Formula, Symmetry, System, Functional, Remark, Result, lab value
LiI, P6_3mc, -, DFT (LDA), -, cell volume per atom 29.9 Å³/atom, LiI (Fm-3m): volume = 27.00 Å³/atom (diffraction)
YAl2Si2, P-3m1, -, DFT (LDA), -, N(E) within ~0.2 eV of EF 0.328 states/eV per atom, -
SrCd, Pm-3m, strained +3.38% in shear between [001] and [110], DFT-r2SCAN, doubtful: the differences between the cells may be largely numerical noise or rounding, intraband plasma frequency ωp (isotropic average) 5.134 eV; direction-averaged resistivity scaling figure of merit (ρ0λ) 14.21 10⁻¹⁶ Ω m², -
Janus SnSSe, P3m1, +1% biaxial strain in the (0001) plane, DFT-HSE06, -, calculated band gap Eg 1.41 eV, "SnSSe (alloy, P-3m1): band gap = 1.59 eV (nanostructure, diffuse reflectance)"
NbTaW2, Cmm2, -, DFT-PBEsol, -, room-temperature resistivity 7.7 uOhm cm, -
SrBe2N2, I4/mcm, -, HSE06@PBE, -, calculated minimum direct band gap 3.405 eV, -
ullmannite NiSbS, -, -, DFT (LDA), -, N(E) within ~0.4 eV of EF 0.439 states/eV per atom, -
WNbC, R3m, -, DFT-PBEsol, -, cell volume per atom 13.0 Å³/atom, -
antifluorite Na2O, -, at a pressure of 7.5 GPa, PET-OMAD-S (machine-learned potential), -, cell volume per atom 12.5 Å³/atom, Na2O (Fm-3m) at ambient pressure: volume = 14.25 Å³/atom (diffraction)
Ti3VCN3, P4mm, -, DFT-PBEsol, -, formation energy from the elements -1.51 eV/atom, -
GaBP2, P3m1, -, SevenNet-l3i5 (machine-learned potential), -, "C44 49.34 GPa; isotropic Poisson ratio (VRH) 0.298; empirical Vickers hardness estimate 6.702 GPa; aggregate compressional wave velocity VP 6.435 km s⁻¹; speed of sound (shear waves, polycrystal) 3.454 km s⁻¹; Debye temperature from elastic constants 456.6 K", -
hcp Os, -, -, DFT-PBEsol, -, cell volume per atom 13.9 Å³/atom, volume = 13.99 Å³/atom (diffraction)
rock salt SrSe, Fm-3m, -, DFT-PBEsol, -, "isotropic Poisson ratio (VRH) 0.239; aggregate compressional wave velocity VP 4.288 km s⁻¹; speed of sound (shear waves, polycrystal) 2.513 km s⁻¹; Debye temperature from elastic constants 268.0 K", -
delta-TiH2, Fm-3m, -, DFT-PBEsol, doubtful: the cell is unstable against strain in DFT, C11 127.9 GPa; C12 163.3 GPa; C44 -14.86 GPa, -
HfV3N4, P4/mmm, -, SevenNet-0 (machine-learned potential), -, C11 340.6 GPa; C12 326.7 GPa; C13 265.9 GPa; C33 503.1 GPa; C44 -79.56 GPa, -
ScAg2Al, Fm-3m, -, DFT-PBEsol, -, C44 59.51 GPa; isotropic Poisson ratio (VRH) 0.363, -
Li2O, Fm-3m, +2.4% biaxial strain in the (111) plane, PET-OMat-S (machine-learned potential), -, isotropic average of the lattice thermal conductivity tensor at 300 K 13.89 W/mK; lattice thermal conductivity κ⊥ (normal to c) at 300 K 12.72 W/mK; c-axis component of the lattice thermal conductivity tensor at 300 K 16.23 W/mK; average κL at 300 K (isotopically pure) 14.20 W/mK, -
Li2ICl, P4/mmm, -, DFT-PBEsol, doubtful: the cell and its end members may not have kept one structure, mixing enthalpy with respect to Fm-3m LiCl and Fm-3m LiI 79.81 meV atom⁻¹, -
MgAlSi, P4/nmm, -, DFT-PBEsol, -, cell volume per atom 17.8 Å³/atom, -
TlYS2, R-3m, -, rev-vdW-DF2, -, cell volume per atom 25.9 Å³/atom, -
rhombohedral LaAlO3, R-3c, +1% biaxial strain in the (0001) plane, PET-OMat-S (machine-learned potential), -, cell volume per atom 11.3 Å³/atom, unstrained LaAlO3 (R-3c): volume = 10.85 Å³/atom (diffraction)
GeO2, I4_1/amd, -, DFT-PBEsol, -, incompressibility 182 GPa, "GeO2 (rutile, P42/mnm): bulk modulus = 258 GPa (K' assumed 7)"
Ru2Al3, I4/mmm, -, DFT-r2SCAN, -, intraband plasma frequency ωp (isotropic average) 4.392 eV; in-plane Drude plasma frequency 4.933 eV; Drude ħω_p (c-axis component) 3.033 eV; direction-averaged resistivity scaling figure of merit (ρ0λ) 17.02 10⁻¹⁶ Ω m²; basal-plane ρλ 13.80 10⁻¹⁶ Ω m²; ρ0λ along c 31.91 10⁻¹⁶ Ω m², -
cubic BAs, F-43m, +1.2% (111) biaxial strain, DFT-HSE06, -, calculated band gap Eg 1.84 eV, unstrained BAs (F-43m): band gap = 1.8 eV (approximate value)